Calculations on NaBO₂ (sodium metaborate) (R-3c) with r²SCAN yield a binding energy of a hydrogen-like donor of 281.71 meV, an orbital radius of a hydrogen-like donor of 4.3 Å and a static permittivity that screens a point charge of 6.8. With r²SCAN, we obtain for BaGa2O3S (Imm2) a magnetic moment of 0.00 μB/atom. Calculations on the (111) surface of NiPd3 (Pm-3m) with r²SCAN (remark: on (111), O next to Ni, H to Ni and Pd) yield a barrier to splitting gaseous H2O in r2SCAN of 0.37 eV, a barrier to splitting adsorbed H2O in r2SCAN of 0.93 eV and a transition-state energy for splitting H2O in r2SCAN of 0.373 eV. In the lab, AgAlS2 (I-42d) shows a band gap of 3.13 eV (chalcopyrite). With HSE, we obtain for chalcopyrite AgAlS2 (I-42d) a theoretical band gap of 3.19 eV. Calculations on Rb₂MgMoO₂(PO₄)₂ (P1) with r²SCAN yield a density of 3.66 g/cm³, an energy above competing phases of 0 meV/atom and a cohesive energy of 5.25 eV/atom. Calculations on FeNi9Ga2 (P4/mmm) with r²SCAN yield a shear modulus of 99 GPa and a Young's modulus of 256 GPa. With r²SCAN, we obtain for ThGa₂ (I4₁/amd) a shear modulus of 71 GPa and a Young's modulus of 172 GPa. With r2SCAN+rVV10, we obtain for the (100) surface of MgCd2S3 (Cmc21) a surface energy of 0.56 J/m2. Calculations on the (1110) surface of MgHg4Te5 (I-4m2) with r²SCAN (remark: on (1 1 10), C next to Mg, H to Te) yield a barrier to splitting adsorbed CH4 in r2SCAN of 2.25 eV, a barrier to splitting gaseous CH4 in r2SCAN of 2.103 eV, an energy of CH4's fragments side by side in r2SCAN of 1.97 eV and a transition-state energy for splitting CH4 in r2SCAN of 2.10 eV. With HSE, we obtain for CaZrGe2O7 (C2) a theoretical least direct gap of 6.05 eV, a theoretical band gap with spin-orbit coupling of 6.05 eV, a density of 4.36 g/cm³ and an energy above competing phases of -16 meV/atom. With r²SCAN, we obtain for ScPdSi (Pnma) a bulk modulus of 135 GPa. With r²SCAN, we obtain for MgRh₃B₂ (P6/mmm) a formation energy of -0.51 eV/atom. With r²SCAN, we obtain for ZnBeGe2N4 (I-4) a density of 5.59 g/cm³, an energy above competing phases of 38 meV/atom and a cohesive energy of 4.54 eV/atom. With r2SCAN+rVV10, we obtain for Sr₂Bi₂Se₅ (Pnma) a volume of 29.4 Å³/atom. Calculations on CsSmSe₂ (R-3m) with HSE (remark: 4f levels left out) yield a theoretical band gap of 2.55 eV. With r²SCAN, we obtain for Hf2ZrP (Cmcm) a surface energy of the lowest termination of the easiest face of 1.86 J/m² and a work function of the lowest termination of the easiest face of 4.05 eV. In experiments on NbIrGe (Pnma), the volume is 15.52 Å³/atom (diffraction). With r²SCAN, we obtain for NbIrGe (Pnma) a volume of 15.6 Å³/atom. Measurements on AgSbTe2 (Fm-3m) find a formation enthalpy of -44.5 kJ/mol (298 K, EMF). Calculations on L10 silver antimony telluride with r2SCAN+rVV10 yield a formation energy of -0.04 eV/atom. Calculations on the (10-2) surface of LiSm2IrO6 (P21/c) with r²SCAN (remark: 4f levels left out) yield an ionization potential of 4.07 eV. Calculations on the (10-13) surface of LaCuSi (P6₃/mmc) with GGA-PBEsol yield a work function of 2.87 eV. With r²SCAN, we obtain for the (111) surface of CoPt₃Si₈ (Pm-3m) (treated as non-magnetic) a surface energy of 0.95 J/m2. Calculations on CaSbO₃ (P2₁) (treated as non-magnetic) with r²SCAN yield a density of 5.22 g/cm³ and a cohesive energy of 4.85 eV/atom. Calculations on BiBO₃ (bismuth orthoborate) (P2₁/c) with r²SCAN yield a mean linear thermal expansion at 300 K in the full quasi-harmonic approximation by r2SCAN of 8.1 10⁻⁶/K and a share of the positive part of the expansion at 300 K that modes with a negative Grüneisen parameter cancel, by r2SCAN of 1 %. With r²SCAN, we obtain for the (211) surface of ordered Hf₀.₅Zr₂.₅Si₂ (P4/m) an adsorption energy of whole H2O in r2SCAN of -1.30 eV.